crystal & symmetry & system & lab value & functional & remark & result \\
\hline
orthorhombic CrCTe & Pmn2$_1$, orthorhombic & (100) slab, film thickness 5.1 Å & - & AM05 & doubtful: it includes the strain energy of another functional's geometry & surface formation energy 0.80 J m⁻² \\
monoclinic SnGeSb$_4$Se$_4$Te$_4$ & Cm, monoclinic & - & - & HSE06 hybrid DFT & doubtful: the gap is so narrow that the bands may be crossed or inverted & calculated electronic band gap 0.07 eV \\
Hf2ZrCN & R3m & - & - & PET-OMat-S (machine-learned potential) & - & elastic stiffness c44 65.83 GPa; Poisson's ratio (Hill) 0.264 \\
rhombohedral WSeTe & R3m, rhombohedral & 2D slab, 2-layer-thick film & - & PBE+D3(BJ) & doubtful & VBM depth below vacuum 5.24 eV \\
trigonal Hf$_6$CN$_5$ & P$\bar{3}$m1, trigonal & N-site O (ON) (site 1 of 3), 1 out of 15 & - & DFT (PBE) & - & a 3.226 Å; cell length c 15.75 Å; average distance from the impurity site to the 6 nearest atoms 2.372 Å; relative change in volume per atom 0.177 % \\
trigonal Si$_2$GeSn & P3m1, trigonal & neutral Si on the Sn site (SiSn), 36-atom supercell & - & MS2 & - & density of states within about 0.4 eV of the Fermi energy 0.029 states/eV per atom \\
β-tritin tetranitride & - & (0001) slab, film thickness 3.5 Å & - & DFT (PBE) & - & surface formation energy 0.79 J m⁻² \\
monoclinic W$_3$Ge$_2$Si$_4$ & C2/m, monoclinic & (010) slab, film thickness 9.2 Å & - & DFT (PBE) & doubtful: it includes the strain energy of another functional's geometry & surface formation energy 2.00 J m⁻² \\
monoclinic Mn$_2$IrPt & C2/m, monoclinic & (001) slab, film thickness 4.3 Å & - & revPBE & not the ground state & net spin moment 1.95 Bohr magnetons per atom \\
chalcopyrite silver selenogallate & I$\bar{4}$2d, tetragonal & (110) slab, film thickness 4.2 Å & - & r2SCAN meta-GGA & - & VBM depth below vacuum 6.25 eV \\
orthorhombic MnVO$_4$ & Pmn2$_1$, orthorhombic & (100) slab, film thickness 7.2 Å & - & DFT (PBE) & - & work function φ 5.71 eV \\
ZrWN2O2 & C2/m & - & - & HSE06@PBE & - & calculated electronic band gap 2.39 eV \\
rock-salt aluminium nitride & - & neutral N monovacancy (VN), 32-atom supercell & - & DFT (PBE) & - & total magnetization of the cell 1 μB; maximum atom-resolved spin moment 0.032 μB \\
orthorhombic K$_2$AgTaS$_4$ & Fddd, orthorhombic & (010) slab, film thickness 10.1 Å & - & LAK & - & electron affinity 3.24 eV \\
trigonal CdHg$_2$Se$_3$ & P3m1, trigonal & - & - & PET-MAD-S 1.6 (machine-learned potential) & - & volume per atom 29.5 Å³ per atom \\
rhombohedral BeZnSTe & R3m, rhombohedral & (11$\bar{2}$0) slab, film thickness 3.9 Å & - & HSE06@PBE & - & VBM depth below vacuum 6.56 eV \\
rhombohedral scandium sesquioxide (Sc$_2$O$_3$) & R$\bar{3}$c, rhombohedral & - & Sc2O3 (Ia-3): bulk modulus = 189 GPa (powder, equation of state) & DFT (PBE) & - & bulk elastic modulus 174 GPa \\
monoclinic SnGe$_2$O$_6$ & C2/c, monoclinic & (001) slab, film thickness 10.6 Å & - & DFT (PBEsol) & - & surface formation energy 1.36 J m⁻² \\
wurtzite cadmium monosulfide & P6$_3$mc, hexagonal & (10$\bar{1}$0) slab, film thickness 10.7 Å & bulk CdS (wurtzite, P63mc): band gap = 2.5 eV & r2SCAN meta-GGA & - & calculated minimum direct band gap 1.872 eV \\
orthorhombic Nb$_2$GeS & Imm2, orthorhombic & (010) slab, film thickness 5.2 Å & - & optB86b-vdW & doubtful: it includes the strain energy of another functional's geometry & surface formation energy 2.28 J m⁻² \\
rhombohedral magnesium germanium nitride (MgGeN$_2$) & R3m, rhombohedral & (11$\bar{2}$0) slab, film thickness 4.8 Å & - & DFT-LDA & doubtful: it includes the strain energy of another functional's geometry & surface formation energy 1.61 J m⁻² \\
TaNb2N3 & P-62m & - & - & r2SCAN meta-GGA & - & volume per atom 10.9 Å³ per atom \\
orthorhombic SnGeS$_2$ & Pmc2$_1$, orthorhombic & 2D slab, 4-layer-thick film & - & rev-vdW-DF2 & - & energy of cleavage 0.62 J m⁻² \\
monoclinic Li$_2$InGaSe$_4$ & Pm, monoclinic & - & - & DFT (PBE) & - & LiInSe$_2$–LiGaSe$_2$ mixing energy (R3m endmembers as reference) 0.816 meV per atom \\
KCrS2 & R-3m & neutral S vacancy, 28-atom cell, from the pure elements & - & SevenNet-0 (machine-learned potential) & - & E$_{form}$ 1.99 eV \\
monoclinic KNaH$_2$SeS & Pm, monoclinic & - & - & PET-OMat-S+D3(BJ) (machine-learned potential) & doubtful: the cell and its end members may not have kept one structure & KNaH$_2$S$_2$–KNaH$_2$Se$_2$ mixing energy (Pm endmembers as reference) 5.991 meV per atom \\
fluorite cadmium difluoride & Fm$\bar{3}$m, cubic & (110) slab, film thickness 7.5 Å & bulk CdF2 (cubic fluorite, Fm-3m): band gap = 8.0 eV & HSE06@PBE & - & calculated electronic band gap 5.20 eV \\
monoclinic Si$_6$Ge$_5$C & Cm, monoclinic & - & - & DFT-LDA & - & calculated occupied-unoccupied gap 0.069 eV \\
rhombohedral PbCdTe$_2$ & R$\bar{3}$m, rhombohedral & neutral Pb on the Cd site (PbCd), pure-element reservoirs, 28-atom supercell & - & PET-OMat-S (machine-learned potential) & - & E$_{form}$ -0.19 eV \\
monoclinic YScN$_2$ & C2/m, monoclinic & - & - & r2SCAN meta-GGA & - & volume per atom 13.1 Å³ per atom \\
orthorhombic gallium monoarsenide (GaAs) & Cmc2$_1$, orthorhombic & As-site Te (TeAs), doped at 1 in 16, biaxially strained by +1% in the (10$\bar{1}$0) plane & undoped GaAs (F-43m): band gap = 1.4 eV (300 K) & PBEsol+D3(BJ) & - & calculated largest gap near E$_F$ 0.412 eV; calculated occupied-unoccupied gap 0.000 eV \\
trigonal Cd$_2$ZnS$_3$ & P3m1, trigonal & Zn-site Mn (MnZn), 1 out of 4 & - & DFT-LDA & - & substitution energy E$_{sub}$ 0.59 eV \\